Computed values

crystal & space group & functional & r2SCAN volume at 300 K including vibrational effects [Å3/atom] & measured \\
\hline
calcium cadmium arsenide (CaCd2As2) & P-3m1, No. 164 & r2SCAN+rVV10, at 300 K with vibrations & 24.16 & volume 23.99 Å³/atom (diffraction) \\
Th2C2As & C2/c, No. 15 & r2SCAN, at 300 K with vibrations & 20.62 & - \\
intermetallic Ti3MoGa2 & P-3m1, No. 164 & r2SCAN, at 300 K with vibrations & 15.68 & - \\
ScAlCO & P6_3mc, No. 186 & r2SCAN, at 300 K with vibrations & 11.72 & ScAlCO (R-3m): volume 11.55 Å³/atom (293 K, diffraction) \\
Cs2Na2B10O17 & C2/c, No. 15 & r2SCAN+rVV10, at 300 K with vibrations & 12.15 & volume 12.22 Å³/atom (diffraction) \\
CaAs2O6 & P-31m, No. 162 & r2SCAN, at 300 K with vibrations & 11.62 & - \\
B20-type MnGe & - & r2SCAN, at 300 K with vibrations & 14.69 & - \\
GdGaSn2 & P4/mmm & r2SCAN, at 300 K with vibrations & 24.33 & - \\